tetragonal Zr$_{2}$Cu$_{2}$SiGeP$_{2}$ (P$\bar{4}$m2, No. 115) (1 + 1 superlattice) was studied in r2SCAN, where its electronic DOS in a window of about ±0.4 eV centered on the Fermi energy equals 0.166 states/eV per atom.
Within mBEEF, tetragonal BaPbTi$_{2}$O$_{6}$ (P4mm, No. 99) (1 + 1 superlattice) (remark: doubtful: it relaxed to a cell whose proportions differ from the given one's by over 8%) is found to have a mean atomic volume of 13.4 Å³/atom.
In the lab, Ga (Cmce) shows a band gap of 0 eV (a metal, no gap). orthorhombic Ga (Cmcm, No. 63) was studied in r2SCAN, where its calculated band gap E$_{g}$ equals 0.00 eV.
Measurements on Al2Te3 (phase not stated) find a formation enthalpy of -78 kcal/mol (298 K, combustion microbomb calorimetry). tetragonal Al$_{2}$Te$_{3}$ (I4$_{1}$md, No. 109) was studied in HSE06, where its formation energy per atom equals -0.57 eV per atom.
monoclinic ordered NiZr$_{0.5}$Ti$_{0.5}$ (C2/m, No. 12) (2 + 2 superlattice) was studied in optB88-vdW, where its electronic DOS in a window of about ±0.4 eV centered on the Fermi energy equals 0.825 states/eV per atom.
cubic W$_{6}$SnPb (Pm$\bar{3}$, No. 200) (1 + 1 superlattice) was studied in r2SCAN, where its electronic DOS in a window of about ±0.4 eV centered on the Fermi energy equals 0.527 states/eV per atom.
trigonal ZrNbC (P3m1, No. 156) (3 + 3 superlattice) was studied in r2SCAN, where its formation energy per atom equals -0.64 eV per atom.
trigonal LaCeCu$_{2}$Si$_{2}$ (P$\bar{3}$m1, No. 164) (1 + 1 superlattice) was studied in optB88-vdW, where its total magnetic moment per atom equals 0.14 μ_B/atom.
Within MGGAC, tetragonal Ta$_{2}$Ni$_{3}$ (P4/nmm, No. 129) is found to have a calculated band gap E$_{g}$ of 0.00 eV.
Within rev-vdW-DF2, trigonal CV$_{2}$ (P$\bar{3}$m1, No. 164) (remark: doubtful: the average over energy may be far from the value at the Fermi level itself, and can even change the other way) is found to have an electronic DOS in a window of about ±0.4 eV centered on the Fermi energy of 0.645 states/eV per atom.
LaSc2Si (Cmcm) was studied in PBEsol, where its electronic DOS in a window of about ±0.4 eV centered on the Fermi energy equals 1.337 states/eV per atom.
Within LC-ωPBE, SrSiO3 (Pm-3m) is found to have a calculated band gap E$_{g}$ of 10.52 eV.